Simulation summary

We ran rev-vdW-DF2 on perovskite gadolinium scandate (remark: in its own antiferromagnetic order) and found that its net spin moment is 0.00 μB/atom.

We ran AM05 on rock-salt niobium carbide (space group Fm$\bar{3}$m, No. 225) and found that its net spin moment is 0.00 μB/atom.

When α-samarium is calculated with PBE+D3 (remark: 4f moments left out), the net spin moment is 0.00 μB/atom.

We ran B3LYP on A15 V$_{3}$Ge (space group Pm$\bar{3}$n, No. 223) and found that its net spin moment is 0.30 μB/atom.

When K$_{3}$Cr$_{2}$P$_{3}$S$_{12}$ (space group P2$_{1}$/c, No. 14) is calculated with r²SCAN+D4 (remark: in its own antiferromagnetic order), the net spin moment is 0.00 μB/atom.

We ran vdW-DF3-opt2 on HfAu$_{2}$ (space group I4/mmm, No. 139) and found that its net spin moment is 0.00 μB/atom.

We ran r²SCAN+D3 on beta-manganese sulfide (remark: in its own antiferromagnetic order) and found that its net spin moment is 0.00 μB/atom.

We ran vdW-DF-cx on A15 trivanadium silicide and found that its net spin moment is 0.00 μB/atom.

When BaMn$_{2}$P$_{2}$ (space group I4/mmm, No. 139) is calculated with r²SCAN0 (remark: in its own antiferromagnetic order), the net spin moment is 0.00 μB/atom.

When Cr2AlC MAX phase (space group P63/mmc) is calculated with RPBE (remark: in its own antiferromagnetic order), the net spin moment is 0.00 μB/atom.

In experiments on Ni3Al (Pm-3m), the saturation moment per atom is 0.0575 μB (L12). We ran r²SCANh on γ′-trinickel aluminide (space group Pm$\bar{3}$m, No. 221) and found that its net spin moment is 0.26 μB/atom.

When hexagonal Mn5Si3 (space group P63/mcm) is calculated with HSE, the net spin moment is 2.08 μB/atom.

When Ni$_{2}$ZrAl (space group Fm$\bar{3}$m, No. 225) is calculated with rev-vdW-DF2, the net spin moment is 0.00 μB/atom.

When orthorhombic heptachromium tricarbide is calculated with optB88-vdW, the net spin moment is 0.00 μB/atom.

When K2EuGeSe5 (space group P21/c) is calculated with LAK, the net spin moment is 0.78 μB/atom.

We ran vdW-DF3-opt2 on Rh2VSn (space group I4/mmm) and found that its net spin moment is 0.30 μB/atom.

Experiment gives YFe2 (Fd-3m) a saturation moment per atom of 0.9333 μB. When cubic Laves phase YFe$_{2}$ is calculated with r²SCAN, the net spin moment is 1.22 μB/atom.

In experiments on BaIrO3 (C2/m), the net moment is 0.006 μB/atom (a weak ferromagnet's, saturated only at 20 T, at 5 K). When cubic perovskite barium iridate is calculated with AM05, the net spin moment is 0.00 μB/atom.

In experiments on Ni2MnGa (Fm-3m), the saturation moment per atom is 1.05 μB. When Ni2MnGa (space group Fm-3m) is calculated with revPBE, the net spin moment is 1.05 μB/atom.

When triclinic copper tungstate is calculated with GGA-PBE (remark: in its own antiferromagnetic order), the net spin moment is 0.00 μB/atom.

When orthorhombic samarium chromite is calculated with r²SCAN0 (remark: in its own antiferromagnetic order; 4f moments left out), the net spin moment is 0.00 μB/atom.

We ran vdW-DF3-opt2 on Co$_{2}$Al$_{5}$ (space group P6$_{3}$/mmc, No. 194) and found that its net spin moment is 0.00 μB/atom.

When A15 Cr$_{3}$Ga is calculated with revPBE+D3, the net spin moment is 0.00 μB/atom.

In the lab, Co2TiSi (Fm-3m) shows a saturation moment per atom of 0.49 μB (L2_1 Heusler, 5 K, SQUID magnetometry). We ran LAK on full-Heusler Co$_{2}$TiSi and found that its net spin moment is 0.50 μB/atom.